First-principles data

Q: What does PET-OMat-S (machine-learned potential) give for cubic Ag$_{2}$MnSn (Fm$\bar{3}$m, No. 225)?
A: The C11 is 72.26 GPa, the C12 is 88.70 GPa and the C44 is 36.05 GPa.

Task: estimate the GGA-PBE result for orthorhombic Ba$_{2}$BiTaO$_{6}$ (Pmm2, No. 25) (under uniaxial strain of +2% in the [001] direction).
Answer: volume per atom 18.4 Å^3/atom

Task: estimate the MACE-MPA-0 (machine-learned potential) result for rhombohedral HfNb$_{2}$VC$_{4}$ (R3m, No. 160).
Answer: volume per atom 11.1 Å^3/atom

Task: estimate the DFT-LDA result for Sn2GeSe3 (P-3m1) (+3% biaxial strain in the (10-10) plane).
Answer: E$_{strain}$ 12.81 meV per atom and average in-plane stress (tensile positive) 2.781 GPa

Q: What does GGA-PBE give for tetragonal Y$_{2}$RhZn (P4/mmm, No. 123) (under biaxial strain of +3% in the (001) plane, other dimensions fixed)?
A: The DOS within ~0.2 eV of E$_{F}$ is 0.763 states/eV per atom, the E$_{strain}$ is 19.81 meV per atom and the average in-plane stress (tensile positive) is 4.823 GPa.

Task: estimate the r²SCAN result for IrNi3Si8 (R-3m) (+2.4% biaxial strain in the (0001) plane).
Answer: volume per atom 14.1 Å^3/atom

Task: estimate the GGA-PBE result for tetragonal ordered BaZr$_{0.5}$Ti$_{0.5}$O$_{3}$ (P4mm, No. 99) (starting from the P4mm structure).
Answer: lowest zone-centre optic mode frequency (negative when imaginary) 82.28 1/cm, mean clamped-ion dielectric constant 5.246, polarization-averaged long-wavelength refractive index 2.291 and birefringence Δn (n$_{e}$ − n$_{o}$) -0.099

Task: estimate the revPBE result for orthorhombic LiCrNbO$_{4}$ (Imma, No. 74).
Answer: total magnetic moment per atom 0.37 Bohr magnetons per atom

Q: What does GGA-PBE give for NaBiTe2 (I41/amd) (remark: doubtful: it includes the strain energy of another functional's geometry)?
A: The ΔE$_{f}$ is -0.49 eV atom⁻¹.

Task: estimate the GGA-PBE result for tetragonal VMoC$_{2}$ (P4/mmm, No. 123) (+1.5% (110) biaxial strain).
Answer: volume per atom 10.0 Å^3/atom

Task: estimate the r²SCAN result for hexagonal Cs$_{3}$FBr$_{2}$ (P$\bar{6}$m2, No. 187).
Answer: calculated energy gap 4.75 eV

Task: estimate the GGA-PBEsol result for monoclinic Ti$_{4}$MoN$_{5}$ (C2/m, No. 12) (-1% (001) biaxial strain).
Answer: largest Ti–ligand distance in the first coordination shell 2.170 Å and strain perpendicular to the (001) plane 0.722 %

Q: What does rev-vdW-DF2 give for monoclinic MnPS$_{3}$ (C2/m, No. 12) (under uniaxial strain of -1.5% in the [100] direction)?
A: The lattice parameter a is 5.904 Å, the lattice parameter b is 10.45 Å, the c-axis length is 6.688 Å, the calculated density is 3.061 g/cc, the mean nearest-neighbor separation is 2.144 Å and the minimum distance from P to its nearest neighbors is 2.037 Å.
Experiment gives MnPS3 (monoclinic layered, C2/m) a = 6.05, b = 10.52, c = 6.8 Å (powder, 300 K, diffraction, on the paper's own axes).

Task: estimate the GGA-PBEsol result for rhombohedral Hf$_{2}$WMo$_{2}$C$_{5}$ (R$\bar{3}$m, No. 166).
Answer: DOS within ~0.2 eV of E$_{F}$ 0.424 states/eV per atom

Task: estimate the DFT-LDA result for monoclinic ordered InBr$_{0.5}$I$_{0.5}$ (Cm, No. 8) (+1% (001) biaxial strain).
Answer: reciprocal of the direction-averaged inverse hole effective mass 0.199 m0, E$_{strain}$ 0.659 meV per atom and average in-plane stress (tensile positive) 0.360 GPa

Q: What does DFT-LDA give for SnSiGe2O8 (P2/m) (+2.25% shear strain between [001] and [010])?
A: The average electron effective mass is 0.28 m0.